{"formula": "TlZr (001) surface", "sg": "Cmcm", "xc": "DFT-r2SCAN", "work function [eV]": 4.04}
{"formula": "MgAu2", "sg": "P-62m", "xc": "a learned potential, on a structure that the potential relaxed and DFT didn't", "volume by a learned potential, on a structure that it relaxed and DFT didn't [Å³ per atom]": 16.67, "formation energy by a learned potential, on a structure that it relaxed and DFT didn't [eV per atom]": -0.348, "energy above rivals by a learned potential, on a structure that it relaxed and DFT didn't [meV per atom]": 78}
{"formula": "Zn3Mg2TeS4", "sg": "P21", "xc": "DFT-HSE06", "calculated band gap [eV]": 3.51}
{"formula": "hexagonal La2O2S", "xc": "r²SCAN+rVV10", "shear modulus [GPa]": 54, "Young's modulus [GPa]": 139}
{"formula": "La2UO6", "sg": "Cc", "xc": "DFT-HSE06", "calculated band gap [eV]": 3.58}
{"formula": "Hf2Fe2Ca3SiO12", "sg": "I41/acd", "xc": "r²SCAN+U", "shear modulus [GPa]": 68, "Young's modulus [GPa]": 174}
{"formula": "Zn12Ni34N11 (001) surface", "sg": "P4/mmm", "xc": "RPBE", "adsorption energy of COOH by RPBE [eV]": -1.15, "adsorption energy of HCOO by RPBE [eV]": -1.81, "adsorption energy of COOH less that of HCOO by RPBE [eV]": 0.66}
{"formula": "TbCsTeCl2", "sg": "P4/mbm", "xc": "r²SCAN+rVV10, without spin-orbit coupling, averaged at 300 K, over all directions", "mean hole mass [mₑ]": 0.71}
{"formula": "TaKSe2", "sg": "P63/mmc", "xc": "DFT-HSE06", "calculated band gap [eV]": 1.11}
{"formula": "NiYCl", "sg": "R-3m", "xc": "r²SCAN+rVV10", "formation energy [eV per atom]": -1.18}
{"formula": "Ag2V2C (0001) surface", "sg": "P-3m1", "xc": "DFT-r2SCAN", "surface energy [J/m²]": 0.99}
{"formula": "AgSbO3", "sg": "Pn-3", "xc": "DFT-r2SCAN", "volume [Å³ per atom]": 13.9, "measured": "AgSbO3 (Fd-3m): volume 13.44 Å³/atom (298 K, diffraction)"}